{"formula": "Zn2CaP2", "sg": "P-3m1", "case": "under biaxial strain of -2% in the (0001) plane", "xc": "PBEsol+D3(BJ)", "directionally averaged hole effective mass (harmonic mean) [m_0]": 0.220, "strain energy Es [meV/atom]": 9.873, "average of the two in-plane principal stresses (tension taken as positive) [GPa]": -4.340}
{"formula": "Y2NiAlO6", "sg": "R-3", "case": "+2% biaxial strain in the (0001) plane, other dimensions held", "xc": "DFT (PBEsol)", "magnetic moment per atom [Bohr magnetons per atom]": 0.10}
{"formula": "ZnGeN2", "sg": "P3m1", "xc": "DFT (PBEsol)", "volume per atom [Å³ per atom]": 11.5, "measured": "ZnGeN2 (Pna21): volume 11.40 Å³/atom (diffraction)"}
{"formula": "BiLiTeO6", "sg": "Imma", "case": "under biaxial strain of +1% in the (001) plane", "xc": "PET-OMat-S+D3(BJ) (machine-learned potential)", "strain energy Es [meV/atom]": 1.748, "average of the two in-plane principal stresses (tension taken as positive) [GPa]": 1.705}
{"formula": "LaYAl2O6", "sg": "I-42m", "case": "-4.5% uniaxial strain along [001]", "xc": "DFT (r2SCAN)", "calculated Eg^dir [eV]": 4.487}
{"formula": "3R-WSe2", "sg": "R3m", "xc": "rev-vdW-DF2", "bulk modulus B [GPa]": 50, "measured": "WSe2 (P63/mmc): bulk modulus 72 GPa"}
{"formula": "Te-I", "case": "+0.8% [11-20] uniaxial strain", "xc": "PBEsol+D3", "strain energy Es [meV/atom]": 0.331, "σ (uniaxial, tension positive) [GPa]": 0.387}
{"formula": "Ru3Mo2", "sg": "P-3m1", "xc": "SCAN", "calculated bandgap [eV]": 0.00}
{"formula": "hcp Pd", "sg": "P6_3/mmc", "case": "at a pressure of 4.5 GPa", "xc": "SevenNet-l3i5 (machine-learned potential)", "volume per atom [Å³ per atom]": 15.1, "measured": "Pd (Fm-3m) at ambient pressure: volume 14.75 Å³/atom (diffraction)"}
{"formula": "trigonal Se", "sg": "P3121", "xc": "PET-MAD-S 1.6+D3(BJ) (machine-learned potential)", "wavenumber of the lowest-lying optical phonon at the Brillouin zone centre (negative if imaginary) [cm-1]": 93.98}
{"formula": "Heusler Zn2AgAu", "case": "under biaxial strain of +2.4% in the (001) plane", "xc": "DFT (r2SCAN)", "DOS within ~0.2 eV of EF [states/eV per atom]": 0.229, "Fermi-surface average of vF [10⁵ m/s]": 14.75, "average of the two in-plane principal stresses (tension taken as positive) [GPa]": 0.839}
{"formula": "tetragonal WO3", "sg": "P4/nmm", "case": "+1% [110] uniaxial strain", "xc": "DFT (PBE)", "strain energy Es [meV/atom]": 2.116, "σ (uniaxial, tension positive) [GPa]": 4.781}
{"formula": "TiHf2Se6", "sg": "P-3m1", "xc": "DFT (PBE)", "remark": "doubtful: it includes the strain energy of another functional's geometry", "E_form [eV/atom]": -1.23}
{"formula": "Heusler SnCuNi2", "xc": "DFT (PBEsol)", "calculated bandgap [eV]": 0.00}
{"formula": "Al2PAs", "sg": "Cm", "case": "+1% [100] uniaxial strain", "xc": "DFT (PBEsol)", "volume per atom [Å³ per atom]": 21.7}
{"formula": "Ti3SiO8", "sg": "Cmmm", "case": "+2.4% shear strain between [010] and [100]", "xc": "DFT (PBEsol)", "average nearest-neighbor distance ⟨dNN⟩ [Å]": 1.858, "minimum first-shell distance around O [Å]": 1.788, "largest O–ligand distance in the first coordination shell [Å]": 1.978}
{"formula": "CuCo", "sg": "P-6m2", "xc": "PET-OMat-S (machine-learned potential)", "E_form [eV/atom]": 0.15}
{"formula": "AgGdSi2", "sg": "C2/m", "xc": "PBE+U", "volume per atom [Å³ per atom]": 19.8}
{"formula": "w-BN", "sg": "P63mc", "xc": "MS2", "E_form [eV/atom]": -1.28, "measured": "formation enthalpy -262 kJ/mol (w-BN (wurtzitic), 298 K, derived from measured w-BN to h-BN transformation enthalpy, differential scanning calorimetry)"}
{"formula": "ZrCS", "sg": "C2/m", "case": "-1% biaxial strain in the (001) plane", "xc": "DFT (PBE)", "DOS within ~0.2 eV of EF [states/eV per atom]": 0.266, "strain energy Es [meV/atom]": 2.153, "average of the two in-plane principal stresses (tension taken as positive) [GPa]": -1.933}
{"formula": "B8 FeO", "sg": "P6_3/mmc", "case": "+4.5% [11-20] uniaxial strain", "xc": "DFT (PBEsol)", "DOS within ~0.2 eV of EF [states/eV per atom]": 0.820, "Fermi-surface average of vF [10⁵ m/s]": 1.938, "maximum local spin moment [Bohr magnetons]": 3.356, "measured": "FeO (Fm-3m): ordered moment 4.03 μB (for Fe, for the composition Fe₀.₉₉O, at 8 K, by neutron diffraction, on a powder)"}
{"formula": "Ge3Si", "sg": "R-3m", "case": "under biaxial strain of +3% in the (0001) plane", "xc": "SCAN", "calculated bandgap [eV]": 0.00}
{"formula": "AlGaZnO4", "sg": "Imma", "case": "under biaxial strain of +3% in the (100) plane", "xc": "PBE0@PBE", "calculated Eg^dir [eV]": 5.272}
{"formula": "CoMn3Pr2Ge4", "sg": "P-4m2", "xc": "DFT (PBE)", "E_form [eV/atom]": -0.47}
{"formula": "AlGa3B2N6", "sg": "Cm", "case": "at a pressure of 4 GPa", "xc": "DFT (PBEsol)", "volume per atom [Å³ per atom]": 9.1}
{"formula": "GeSi2C3", "sg": "P63mc", "case": "on the lattice of SnSi2C3", "xc": "HSE06@PBE", "calculated bandgap [eV]": 2.61}
{"formula": "Fe3P", "sg": "I-4", "xc": "revPBE", "DOS within ~0.4 eV of EF [states/eV per atom]": 0.846, "spin polarization around the Fermi energy [%]": -40.29, "maximum local spin moment [Bohr magnetons]": 2.342, "measured": "ordered moment 1.25 μB (Fe3P type, for Fe, Fe(III) site, neutron diffraction)"}
{"formula": "pyrargyrite Ag3SbS3", "sg": "R3c", "case": "under biaxial strain of -0.8% in the (0001) plane", "xc": "HSE06@PBE", "calculated bandgap [eV]": 1.18, "measured": "unstrained Ag3SbS3 (R3c): band gap 1.9 eV (approximate)"}
{"formula": "InLiZnS2", "sg": "I-4m2", "xc": "WC", "E_form [eV/atom]": -0.72}
{"formula": "GaInTe2", "sg": "I222", "xc": "DFT (r2SCAN)", "volume per atom [Å³ per atom]": 31.0}
{"formula": "In2AuPd2Ag", "sg": "P3m1", "xc": "PET-OMAD-S (machine-learned potential)", "volume per atom [Å³ per atom]": 17.0}
{"formula": "C3Si7", "sg": "Imm2", "xc": "DFT (PBEsol)", "volume per atom [Å³ per atom]": 13.5}